Calculated properties

Compound & Space group & Case & Method & Remark & Highest zone-center phonon [cm-1] & lab value \\
\hline
hexagonal ordered CdS₀.₅Se₀.₅ & P6̄m2 & +2.4% equibiaxial strain in (0001) & SevenNet-0 (machine-learned potential) & without LO-TO splitting & 204 & - \\
indium(III) phosphide & - & - & PBEsol+D3 & without LO-TO splitting & 305 & highest zone-centre phonon = 306.9 cm⁻¹ (zinc blende (B3), confocal micro-Raman) \\
rhombohedral BaTiO3 & R3m & +2.4% biaxial strain in the (0001) plane, other dimensions held & PET-OMat-S+D3(BJ) (machine-learned potential) & without LO-TO splitting & 532 & unstrained BaTiO3 (R3m): highest zone-centre phonon = 522 cm⁻¹ (single crystal, Raman scattering) \\
trigonal ZrSiC₂ & P3m1 & - & DFT (PBE) & without LO-TO splitting & 828 & - \\
hexagonal VCsBr₃ & P6₃/mmc & +4.5% equibiaxial strain in (101̄0) & SevenNet-l3i5 (machine-learned potential) & not the ground state; without LO-TO splitting & 209 & - \\
tetragonal VBaO₂S & P4/mmm & - & CHGNet 0.3.0 (machine-learned potential) & without LO-TO splitting & 335 & - \\
orthorhombic LiNO₂ & Imm2 & - & MACE-MPA-0+D3(BJ) (machine-learned potential) & without LO-TO splitting & 1311 & - \\
Pb7S2Se5 & C2/m & - & PET-MAD-S 1.6 (machine-learned potential) & without LO-TO splitting & 196 & - \\
PtTe2 & P-3m1 & - & DFT (LDA) & without LO-TO splitting & 173 & - \\
indium(III) nitride & - & +3% equibiaxial strain in (101̄0) & PBE+D3 & without LO-TO splitting & 523 & InN (F-43m): highest zone-centre phonon = 457 cm⁻¹ (film, Raman scattering) \\
ceria (cerium(IV) oxide) & Fm3̄m & sheared by +1.5% between the [110] and [001] axes & DFT (PBE) & without LO-TO splitting & 417 & unstrained CeO2 (cubic fluorite, Fm-3m): highest zone-centre phonon = 464 cm⁻¹ (ceramic, 300 K, Raman scattering) \\
tetragonal Co₆FeMn & P4/mmm & - & MEAM (force field) & without LO-TO splitting & 274 & - \\
orthorhombic W₂Ta & Fmmm & - & DFT (PBE) & without LO-TO splitting & 188 & - \\
rhombohedral SnPbP₂ & R3m & +4.5% (0001) biaxial strain, out-of-plane dimension fixed & PET-MAD-S 1.6+D3(BJ) (machine-learned potential) & without LO-TO splitting & 360 & - \\
cubic Ru₃Ta & Pm3̄m & - & PET-OMat-S (machine-learned potential) & without LO-TO splitting & 188 & - \\
orthorhombic Os₂ThB₂ & Fddd & +0.5% equibiaxial strain in (010) & SevenNet-l3i5 (machine-learned potential) & without LO-TO splitting & 793 & - \\
wurtzite gallium(III) arsenide & - & +2% equibiaxial strain in (101̄0) & MACE-MPA-0 (machine-learned potential) & without LO-TO splitting & 239 & GaAs (P63mc): highest zone-centre phonon = 267 cm⁻¹ (nanostructure, Raman scattering at room temperature) \\
monoclinic cobalt thiophosphate & C2/m & - & rVV10 & doubtful: differences from other cells or methods may come from unequal k-meshes, smearings or other settings; without LO-TO splitting & 505 & highest zone-centre phonon = 584 cm⁻¹ (at room temperature, by Raman spectroscopy, on a single crystal) \\
monoclinic Sn₂Ni₃Mn₃ & Pm & - & MACE-MPA-0 (machine-learned potential) & without LO-TO splitting & 235 & - \\
hexagonal gallium(III) phosphide & P6₃mc & lattice parameters set to InP values & GFN1-xTB (tight binding) & without LO-TO splitting & 243 & unstrained GaP (F-43m): highest zone-centre phonon = 366 cm⁻¹ (300 K, infrared reflectivity) \\
B2 W₀.₅Mo₀.₅ & - & +1.5% (001) biaxial strain, out-of-plane dimension fixed & PET-MAD-S 1.6 (machine-learned potential) & without LO-TO splitting & 172 & - \\
SrAlGe & P-6m2 & on the lattice of BaAlGe & DFT (PBEsol) & without LO-TO splitting & 338 & - \\
rhombohedral TiMg₂SiO₆ & R3 & ε = +3% along [0001], all other strain components zero & rigid-ion Morse (force field) & without LO-TO splitting & 830 & - \\
cubic CuIn₂ & Fm3̄m & ε = +1.6% along [001], all other strain components zero & DFT (PBEsol) & without LO-TO splitting & 155 & - \\
Pb4S3Se & R-3m & -2.4% uniaxial strain along [0001] & DFT (LDA) & without LO-TO splitting & 235 & - \\
tetragonal Ga₂S₂Te & I4₁md & at 1 gigapascals & PET-OMat-S+D3(BJ) (machine-learned potential) & without LO-TO splitting & 388 & - \\
orthorhombic ordered Mg₀.₅Hg₀.₅Se₀.₂₅Te₀.₇₅ & Fmm2 & - & PET-OMAD-S (machine-learned potential) & without LO-TO splitting & 267 & - \\
cubic caesium iodide & Fm3̄m & +2% equibiaxial strain in (111) & DFT (PBEsol) & without LO-TO splitting & 61 & unstrained CsI (Pm-3m): highest zone-centre phonon = 63.7 cm⁻¹ (give or take 1.7) \\
Al2SeS & P-6m2 & - & PET-MAD-S 1.6+D3(BJ) (machine-learned potential) & without LO-TO splitting & 460 & - \\
rhombohedral AlZnScO₄ & R3m & - & PET-MAD-S 1.6 (machine-learned potential) & without LO-TO splitting & 793 & - \\
Mg2Cl3Br & P-6m2 & - & DFT (PBE) & without LO-TO splitting & 330 & - \\
monoclinic TaAlN₂O & C2/m & - & SevenNet-l3i5 (machine-learned potential) & without LO-TO splitting & 795 & - \\